crystal & symmetry & case & theory & remark & maximum zone-center phonon frequency (no LO-TO splitting) [cm^-1] & lab value \\
\hline
tetragonal ClSbSr$_4$Te$_2$ & No. 139 & (100) biaxial strain, ε$_∥$ = +2.4%, ε$_⊥$ = 0 & r²SCAN & without LO-TO splitting & 139 & - \\
orthorhombic Ti-Rh compound TiRh$_2$ & No. 65 & (001) biaxial strain, ε$_∥$ = +1%, ε$_⊥$ = 0 & HSE06 & without LO-TO splitting & 278 & - \\
orthorhombic magnesium zirconium nitride MgZr$_3$N & No. 47 & - & HSE06 & without LO-TO splitting & 588 & - \\
orthorhombic Ti-Pt-Al compound Ti$_2$PtAl$_5$ & No. 65 & - & GGA-PBEsol & without LO-TO splitting & 382 & - \\
LaYCN2O2 & P3m1 & at 15 GPa & r²SCAN & without LO-TO splitting & 2209 & - \\
Hf2SSeTe2 & P3m1 & - & r²SCAN+rVV10 & without LO-TO splitting & 281 & - \\
monoclinic Ca-Y-Pt-Cd compound CaY$_3$Pt$_4$Cd$_2$ & No. 5 & - & PET-OMAD-S (machine-learned potential) & without LO-TO splitting & 228 & - \\
cubic lead titanium oxide & No. 221 & keeping the PbWO$_3$ lattice & LDA & without LO-TO splitting & 448 & unstrained PbTiO3 (tetragonal perovskite, P4mm): highest zone-centre phonon 626.8 cm⁻¹ (ceramic, 300 K, unpolarised Raman) \\
tetragonal Al$_3$As$_2$InP$_2$ & No. 115 & uniaxial [110] strain of -1% & r²SCAN & without LO-TO splitting & 430 & - \\
cubic antiperovskite Ca$_3$GeO & No. 221 & - & r²SCAN & without LO-TO splitting & 347 & - \\
rhombohedral palladium platinum hydride PdPtH$_6$ & No. 148 & (10$\bar{1}$0) biaxial strain, ε$_∥$ = +1.6%, ε$_⊥$ = 0 & HSE06 & without LO-TO splitting & 2129 & - \\
tetragonal Co-Cu-Al compound Co$_3$CuAl$_2$ & No. 99 & +3% equibiaxial strain in (001) & MACE-MPA-0 (machine-learned potential) & without LO-TO splitting & 293 & - \\
monoclinic AsBa$_2$I$_2$SbSr$_2$ & No. 10 & keeping the Ba$_2$Sr$_2$AsSbBr$_2$ lattice & r²SCAN & without LO-TO splitting & 155 & - \\
cubic lead(IV) sulfide & No. 227 & - & MACE-MPA-0 (machine-learned potential) & without LO-TO splitting & 266 & - \\
orthorhombic Y-Zn-In compound Y$_2$ZnIn & No. 38 & - & PET-MAD-S 1.6 (machine-learned potential) & without LO-TO splitting & 179 & - \\
InGa2Al3P6 & P-4m2 & at 0.5 GPa & GGA-PBEsol & without LO-TO splitting & 459 & - \\
Mg2Si & Fm-3m & -2% biaxial strain in the (111) plane & SevenNet-0+D3(BJ) (machine-learned potential) & without LO-TO splitting & 280 & unstrained Mg2Si (Fm-3m): highest zone-centre phonon 267 cm⁻¹ (at 300 K) \\
tetragonal Ni-Zn-Al compound Ni$_4$Zn$_3$Al & No. 139 & at 2.5 GPa & r²SCAN & without LO-TO splitting & 344 & - \\
Ba2Bi2O2S3 & C2/m & - & GGA-PBEsol & without LO-TO splitting & 542 & - \\
orthorhombic Ta-Al-Co compound Ta$_2$AlCo$_5$ & No. 21 & uniaxial [100] strain of +2.4%, laterally clamped & r²SCAN & without LO-TO splitting & 366 & - \\
trigonal hafnium ruthenium iodide HfRuI$_6$ & No. 162 & +0.75% equibiaxial strain in (0001) & rVV10 & without LO-TO splitting & 187 & - \\
trigonal tellurium & No. 152 & uniaxial [0001] strain of -0.5% & PBEsol+D3(BJ) & doubtful: it relaxed to a cell whose proportions differ from the given one's by over 8%; without LO-TO splitting & 128 & unstrained Te (trigonal, P3121): highest zone-centre phonon 140 cm⁻¹ (300 K, Raman scattering) \\
AlMo5 & Cmmm & - & GGA-PBEsol & without LO-TO splitting & 322 & - \\
orthorhombic AlInPSb & No. 25 & - & HSE06 & without LO-TO splitting & 386 & - \\
tetragonal La-Ga-Al compound LaGa$_3$Al$_4$ & No. 123 & - & PET-OMat-S (machine-learned potential) & without LO-TO splitting & 317 & - \\
trigonal Y-Pd-Hg compound Y$_3$PdHg$_2$ & No. 164 & - & PET-OMAD-S (machine-learned potential) & without LO-TO splitting & 150 & - \\
C15 TaV$_2$ & No. 227 & - & HSE06 & without LO-TO splitting & 320 & - \\
tetragonal CuNa$_2$PS$_4$ & No. 82 & keeping the Ag$_2$CuPS$_4$ lattice & GGA-PBEsol & without LO-TO splitting & 557 & - \\
MgNi3S4 & P-43m & on the lattice of MnNi3S4 & MACE-MPA-0 (machine-learned potential) & without LO-TO splitting & 419 & - \\
monoclinic barium strontium calcium selenide BaSr$_2$CaSe$_4$ & No. 10 & - & GGA-PBEsol & without LO-TO splitting & 187 & - \\
4H-zinc(II) sulfide & - & uniaxial [11$\bar{2}$0] strain of -2% & r²SCAN & without LO-TO splitting & 343 & unstrained ZnS (F-43m): highest zone-centre phonon 277.5 cm⁻¹ (16 K, Raman scattering) \\
LuKO2 & R-3m & - & GGA-PBEsol & without LO-TO splitting & 521 & - \\